TiRu2OsAl2 (Pmma) by r2SCAN meta-GGA -> calculated energy band gap 0.00 eV
zirconium vanadate (Pa-3) by HSE06 hybrid DFT -> calculated energy band gap 4.14 eV [experimental value: optical gap = 2.05 eV (ceramic, 298 K, UV-vis absorption)]
Tl2RuO6 (P42/mnm) by r2SCAN meta-GGA -> calculated energy band gap 0.00 eV
LiMg2ZnInO5 (Cm) by r2SCAN meta-GGA -> calculated energy band gap 3.03 eV
KGa3Cl8 (P2/c) by HSE06 hybrid DFT -> calculated energy band gap 4.95 eV
CsTh2As2P (P-3m1) by HSE06 with spin-orbit coupling -> calculated energy band gap 1.03 eV
SrCuZnGaS4 (P3_1) by HSE06 hybrid DFT -> calculated energy band gap 2.88 eV
Al2Te2S (Imm2) by HSE06 hybrid DFT -> calculated energy band gap 3.11 eV
Li25Zr12CN23 (P1) by r2SCAN meta-GGA -> calculated energy band gap 1.86 eV
Ag2CdO4 (I4_1/amd) by r2SCAN meta-GGA -> calculated energy band gap 0.82 eV
BiSnI5 (C2/m) by DD-RSH-CAM with spin-orbit coupling -> calculated energy band gap 1.71 eV
CsTaN2 (I-42d) by HSE06 hybrid DFT -> calculated energy band gap 3.20 eV [experimental value: CsTaN2 (Fd-3m): band gap = 2.2 eV (powder, diffuse reflectance)]
CoIr7Au (P-3m1) by r2SCAN meta-GGA -> calculated energy band gap 0.00 eV
TiCuBi (P4/nmm) by r2SCAN meta-GGA -> calculated energy band gap 0.00 eV
CdSb2O6 (P42/mnm) by HSE06 hybrid DFT -> calculated energy band gap 1.93 eV [experimental value: CdSb2O6 (P-31m): optical gap = 3.48 eV (at an unstated temperature, from a diffuse-reflectance Tauc plot, on a powder)]
samarium dititanate (Fd-3m) by HSE06 hybrid DFT (remark: 4f levels left out) -> calculated energy band gap 4.49 eV [experimental value: optical gap = 3.8 eV (pyrochlore, powder, 298 K, direct, UV-visible absorption Tauc plot)]